- MnHfH₆ in R3̄m, #166: HSE06 formation energy 0.09 eV/atom
- SrPd₂Sn₂ in I4/mmm, #139: rev-vdW-DF2 density of states within about 0.2 eV of the Fermi level 0.557 states/eV per atom
- BaGeP in P6̄m2, #187: GGA-PBEsol lowest optical phonon at the zone centre (negative if imaginary) 103.5 cm⁻¹
- GaAl₅SbAs₅ in P3m1, #156, (0001) in-plane biaxial strain of -4.5%: HSE06 volume 22.3 Å³/atom
- IrPt₂Ag in Pmmm, #47: HSE06 density of states within about 0.2 eV of the Fermi level 0.748 states/eV per atom, mean Fermi velocity 3.882 10⁵ m/s, shear modulus (Hill average) 79.90 GPa, Young's modulus (Hill average) 214.7 GPa, Poisson's ratio (Hill average) 0.344, longitudinal speed of sound in a polycrystal 4.230 km/s
- B₅N₃PAs in Imm2, #44: r²SCAN volume 8.3 Å³/atom
- Ga₄NP₂As in Cm, #8, (001) in-plane biaxial strain of -1.2%: GGA-PBEsol volume 17.9 Å³/atom
- SnGe in Pmm2: LDA calculated band gap 0.00 eV
- BaSrF2 in R-3m: r2SCAN-L density of states within about 0.2 eV of the Fermi level 0.269 states/eV per atom, mean Fermi velocity 2.602 10⁵ m/s
- Ba₂SrIn₂ in P3̄m1, #164: r2SCAN+D4 volume 42.4 Å³/atom
- BaSrN₆Cl₂ in Pm, #6: GGA-PBEsol transverse speed of sound in a polycrystal 2.442 km/s, elastic Debye temperature 311.3 K
- BaSr₂SnN in P4/mmm, #123: LDA density of states within about 0.2 eV of the Fermi level 0.922 states/eV per atom
- CsAuSe in Cmcm, #63: GGA-PBEsol volume 35.4 Å³/atom [experimental value: volume 35.34 Å³/atom (diffraction)]
- Sr₆Ca₂N₄Se in R3m, #160, (0001) in-plane biaxial strain of +1.6%: r²SCAN calculated band gap 0.56 eV
- CaScNi₂Al₄ in Amm2, #38: r²SCAN density 3.802 g/cm³, mean distance to the nearest neighbour 2.502 Å, lattice constant a 6.878 Å, lattice constant b 4.009 Å, lattice constant c 9.834 Å, mean distance from the Ca site to its 13 nearest neighbours 3.090 Å
- NbAuB in P6̄2m, #189: MS1 (remark: doubtful: it includes the strain energy of another functional's geometry) formation energy -0.03 eV/atom